First-principles data

We ran DFT-PBEsol on Ni2CuSn (Fm-3m) and found that its volume is 12.8 Å³ per atom. Experimentally, it has a volume of 13.05 Å³/atom (diffraction).

We ran DFT-PBEsol on Cd3MgSn2O8 (Pm) (-2% biaxial strain in the (100) plane) and found that its calculated band gap is 0.99 eV.

When Ba$_{2}$LaCu$_{2}$NbO$_{8}$ (P4/mmm, no. 123) is calculated with DFT-PBE (remark: doubtful), the density of states within about 0.4 eV of the Fermi level is 0.169 states/eV per atom.

We ran DFT-PBEsol on In2ScAlN4 (Pm) (+3% biaxial strain in the (100) plane, other dimensions held) (remark: doubtful) and found that its hole mass (harmonic mean over directions) is 0.344 m_e and its energy relative to the unstrained cell is 25.84 meV/atom.

When Mn$_{2}$CoNiGe$_{2}$ (P$\bar{6}$m2, no. 187) (-1.5% biaxial strain in the (0001) plane) is calculated with rev-vdW-DF2, the volume is 12.0 Å³ per atom.

We ran DFT (r2SCAN) on La$_{2}$Ag$_{3}$Cu$_{3}$Al$_{4}$ (Amm2, no. 38) (+1.6% uniaxial strain along [010]) and found that its longest distance from Ag to its first shell of neighbours is 3.221 Å and its mean transverse strain is -0.452 %.

We ran DFT (LDA) on ordered Ge$_{0.5}$Si$_{0.5}$P (P3m1, no. 156) (at 2 GPa) and found that its volume is 21.2 Å³ per atom.

When ordered Zr$_{0.75}$Ti$_{0.25}$Se$_{2}$ (Amm2, no. 38) is calculated with DFT-PBE, the density is 4.479 g/cm³, the mean distance to the nearest neighbour is 2.574 Å, the lattice constant a is 5.317 Å, the lattice constant b is 7.489 Å, the lattice constant c is 17.75 Å and the mean distance from the Se site to its 2 nearest neighbours is 2.618 Å.

When Au$_{4}$InBi (P$\bar{6}$m2, no. 187) (at 8 GPa) is calculated with MACE-MPA-0 (machine-learned potential), the volume is 19.7 Å³ per atom.

When SiGe (I-4m2) is calculated with DFT-PBEsol, the formation energy is 0.02 eV per atom.

When Li$_{3}$Bi (P6$_{3}$/mmc, no. 194) (-0.8% uniaxial strain along [0001]) is calculated with DFT-PBE (remark: doubtful), the mean electronic relative permittivity is 10.18 and the long-wavelength refractive index (mean over directions) is 3.190.

We ran MACE-MPA-0 (machine-learned potential) on Li$_{2}$Si (R$\bar{3}$m, no. 166) (-3% uniaxial strain along [0001]) and found that its volume is 16.7 Å³ per atom.

We ran DFT (LDA) on MnFe$_{2}$Al (I4/mmm, no. 139) (at 6 GPa) and found that its magnetic moment is 0.00 μB per atom. In experiments on MnFe2Al (Fm-3m) at ambient pressure, the saturation moment per atom is 0.3425 μB (2 K, spontaneous magnetization).

When BeSnAs2 (R3m) is calculated with PET-MAD-S 1.6 (machine-learned potential), the formation energy is -0.18 eV per atom.

When Pb5HgTe6 (P-6m2) is calculated with MACE-MPA-0 (machine-learned potential), the volume is 43.5 Å³ per atom.

When MoPt$_{2}$Si$_{3}$ (Pmc2$_{1}$, no. 26) (+2% biaxial strain in the (001) plane) is calculated with PET-OMAD-S (machine-learned potential), the volume is 14.9 Å³ per atom. When unstrained MoPt2Si3 (Pmc21) is measured, the volume is 14.57 Å³/atom (293 K, diffraction).